cubic calcium hexaborate in P2₁3 by r²SCAN => mean atomic volume 11 Å³/atom
rutile hafnium oxide (100) surface by r²SCAN => adsorption energy of the undissociated H₂ molecule with the r²SCAN meta-GGA -0.20 eV
Co2AlSi3 in Pn-3m by r²SCAN => incompressibility 177 GPa
rhombohedral potassium nitrate (101̄7) surface in R3̄c by r²SCAN+rVV10 => surface energy per unit area 0.2 J/m²
orthorhombic ZnGaSbTe in Pmm2 by r²SCAN+rVV10 => ΔH_f -0.3 eV atom⁻¹
monoclinic Bi₃AsSe₃ in P2₁/m by HSEsol => ΔH_f -0.2 eV atom⁻¹
cubic HfCu₄Ag in F4̄3m by r²SCAN => theoretical E_gap 0.0 eV
rhombohedral Pb₁₄GdAgS₁₆ in R3̄m by HSE06 => theoretical E_gap 0.8 eV
rhombohedral lead(II) oxide in R3̄ by HSE06 => magnetization M 0.0 μB per atom
orthorhombic calcium indium sulfide in Pnma by HSE06 => theoretical E_gap 3.0 eV [expt.: CaIn2S4 (Fd-3m): band gap 1.98 eV]
hexagonal InTaS₂ in P6̄m2 by r²SCAN+rVV10 => ΔH_f -1.0 eV atom⁻¹
LiSr2CuAs2 in Pmmn, (001) surface by r²SCAN+rVV10 => ionisation energy 2.5 eV
cubic strontium pyroniobate in Fd3̄m by PBEsol => theoretical E_gap 1.1 eV [expt.: Sr2Nb2O7 (Cmc21): optical gap 3.87 eV (at an unstated temperature, by diffuse reflectance, on a powder)]
triclinic Li₂CaMg₄Al₂N₆ in P1̄ by r²SCAN => modulus of elasticity in shear 78 GPa, Young's modulus E 186 GPa
monoclinic AgMg₃PdVO₄(PO₄)₂ (110) surface in C2/c by r²SCAN+rVV10 => ionisation energy 5.4 eV
monoclinic Cs₂Ba₂SrO₄ in C2/m by r²SCAN+rVV10 => incompressibility 32 GPa